We ran r2SCAN on tantalum monophosphide (space group P21/m) (remark: doubtful: the differences between the cells may be largely numerical noise or rounding) and found that its a-axis lattice constant is 3.199 Å, its unit-cell parameter c is 4.746 Å, its ρ_calc is 11.33 g/cc and its average distance from Ta to its 7 nearest neighbors is 2.622 Å. When TaP (I41md) is measured, the density is 11.1 g/cm³.
When RuIr3S8 (space group R-3) is calculated with TASK, the mean density of states in a window of roughly ±0.4 eV centred on EF is 0.579 states/eV per atom.
We ran HSE06 on a neutral Ge vacancy (site 2 of 3) in Ge3Sb2Se3Te3 (space group P1) (33-atom cell) and found that its mean density of states in a window of roughly ±0.4 eV centred on EF is 0.171 states/eV per atom.
When Sr2Ca2SbBiO(100) surface (space group I4mm) (t_film = 7.1 Å) is calculated with LDA (remark: doubtful: it includes the strain energy of another functional's geometry), the surface energy per unit area is 1.13 J/m^2.
We ran OFR2 on Zr5AgSn3 (space group P63/mcm) and found that its mean density of states in a window of roughly ±0.4 eV centred on EF is 0.739 states/eV per atom.
We ran HISS+SOC on tantalum(III) nitride(110) surface (space group I41md) (t_film = 9.2 Å) and found that its electron affinity is 2.35 eV.
When CaMg5Cu2 (space group Immm) is calculated with r2SCAN, the formation enthalpy is -0.05 eV atom⁻¹.
We ran PBEsol on Mg3VRh4(110) surface (space group P4/mmm) (t_film = 4.3 Å) and found that its calculated bandgap energy is 0.00 eV.
When Cs2NaFeH6(11-20) surface (space group P-3m1) (t_film = 6.2 Å) is calculated with PBEsol, the workfunction is 2.00 eV.
We ran PBEsol+D3 on ordered Cs0.5Li0.5Br (space group Immm) and found that its formation enthalpy is -2.03 eV atom⁻¹.
We ran HSE06 on substitutional K on the vanadium site in t-lanthanum orthovanadate (sublattice concentration 1/6) (remark: doubtful) and found that its calculated widest gap in the density of states around EF is 2.442 eV. When LaVO4 (P21/c) is measured, the optical gap is 3.4 eV (roughly, from a Tauc plot that assumes an indirect gap, at room temperature, by diffuse reflectance, on a polycrystal).
When famatinite-type Cu3AsSe4 is calculated with HSE06, the mean density of states in a window of roughly ±0.4 eV centred on EF is 0.119 states/eV per atom.